{"compound": "AuBi3Gd3Hf2", "space_group": "#193", "method": "PBE+U", "cell length a [Å]": 9.325, "cell parameter along the c axis [Å]": 6.216}
{"compound": "AlB3N4", "space_group": "#187", "method": "PBE+D3(BJ)", "cell length a [Å]": 2.704, "D_calc [g/cm³]": 2.232, "average nearest-neighbor distance [Å]": 1.561}
{"compound": "LaNi2Zn", "space_group": "P63/mmc", "system": "-2.4% biaxial strain in the (0001) plane", "method": "PBEsol", "cell length a [Å]": 5.069, "cell parameter along the c axis [Å]": 16.54, "D_calc [g/cm³]": 8.709, "average nearest-neighbor distance [Å]": 2.594, "distance from lanthanum to the closest atom in its first coordination shell [Å]": 2.853, "longest center-to-vertex distance in the La coordination polyhedron [Å]": 3.344}
{"compound": "AlAsInSb", "space_group": "#156", "method": "LDA", "cell length a [Å]": 4.261, "cell parameter along the c axis [Å]": 7.083, "D_calc [g/cm³]": 5.045, "average nearest-neighbor distance [Å]": 2.591, "distance from arsenic to the closest atom in its first coordination shell [Å]": 2.550, "longest center-to-vertex distance in the As coordination polyhedron [Å]": 2.616}
{"compound": "MgS3Zn2", "space_group": "#156", "system": "biaxial ε∥ = +1%, (0001) plane", "method": "LDA", "cell length a [Å]": 3.838, "cell parameter along the c axis [Å]": 9.305, "D_calc [g/cm³]": 3.515, "average nearest-neighbor distance [Å]": 2.313, "distance from zinc to the closest atom in its first coordination shell [Å]": 2.291, "longest center-to-vertex distance in the Zn coordination polyhedron [Å]": 2.329}
{"compound": "Cu2GaO4Sc", "space_group": "#164", "system": "+1.6% axial strain in the [0001] direction", "method": "PBEsol", "cell length a [Å]": 3.075, "cell parameter along the c axis [Å]": 11.57, "D_calc [g/cm³]": 5.357, "average nearest-neighbor distance [Å]": 1.900, "distance from gallium to the closest atom in its first coordination shell [Å]": 2.035, "longest center-to-vertex distance in the Ga coordination polyhedron [Å]": 2.035}
{"compound": "AgFe3Ni2Pt6", "space_group": "#12", "system": "biaxial ε∥ = -1.2%, (010) plane", "method": "PBE", "cell length a [Å]": 9.216, "lattice parameter b [Å]": 5.594, "cell parameter along the c axis [Å]": 6.578, "D_calc [g/cm³]": 15.32, "average nearest-neighbor distance [Å]": 2.636, "distance from nickel to the closest atom in its first coordination shell [Å]": 2.645}
{"compound": "MgO2Zn", "space_group": "#160", "system": "biaxial ε∥ = +1.2%, (0001) plane", "method": "PBEsol", "cell length a [Å]": 3.273, "cell parameter along the c axis [Å]": 15.57, "D_calc [g/cm³]": 4.197, "average nearest-neighbor distance [Å]": 1.978, "distance from magnesium to the closest atom in its first coordination shell [Å]": 1.979, "longest center-to-vertex distance in the Mg coordination polyhedron [Å]": 1.982}
{"compound": "cubic ReO3", "space_group": "Pm-3m", "method": "PBE", "cell length a [Å]": 3.794, "observed": "a = 3.747 Å (X-ray powder diffraction)"}
{"compound": "BaPbZr2O6", "space_group": "Pmm2", "method": "PBEsol", "cell length a [Å]": 4.171, "lattice parameter b [Å]": 8.333, "cell parameter along the c axis [Å]": 4.203, "D_calc [g/cm³]": 7.081, "average nearest-neighbor distance [Å]": 2.184}
{"compound": "Al6NbTa", "space_group": "#12", "method": "PBEsol", "cell length a [Å]": 9.353, "lattice parameter b [Å]": 3.827, "cell parameter along the c axis [Å]": 7.653, "D_calc [g/cm³]": 5.790, "average nearest-neighbor distance [Å]": 2.704, "lattice angle β of the conventional cell [deg]": 114.2}
{"compound": "Mn4P10Sn", "space_group": "#160", "method": "PBE", "cell length a [Å]": 7.178, "cell parameter along the c axis [Å]": 18.43}
{"compound": "B4Mn2Os3Sc2", "space_group": "#55", "method": "PBE", "cell length a [Å]": 8.394, "lattice parameter b [Å]": 9.787, "cell parameter along the c axis [Å]": 2.992}
{"compound": "K6Mn7O14", "space_group": "#148", "method": "PBE+U", "cell length a [Å]": 8.288, "cell parameter along the c axis [Å]": 18.26}
{"compound": "spinel zinc gallate", "system": "+1% axial strain in the [111] direction", "method": "PBEsol", "cell length a [Å]": 8.360, "D_calc [g/cm³]": 6.112, "average nearest-neighbor distance [Å]": 1.981, "distance from oxygen to the closest atom in its first coordination shell [Å]": 1.972, "longest center-to-vertex distance in the O coordination polyhedron [Å]": 2.001, "average lateral strain [%]": -0.238, "observed": "unstrained ZnGa2O4 (Fd-3m): a = 8.338 Å (Rietveld refinement of powder diffraction); unstrained ZnGa2O4 (Fd-3m): density 6.15 g/cm³"}
{"compound": "HfZrW2Mo2", "space_group": "Imm2", "system": "at 3 GPa", "method": "r2SCAN", "cell length a [Å]": 5.322, "lattice parameter b [Å]": 5.368, "cell parameter along the c axis [Å]": 7.559, "D_calc [g/cm³]": 12.76, "average nearest-neighbor distance [Å]": 2.820, "distance from tungsten to the closest atom in its first coordination shell [Å]": 2.672}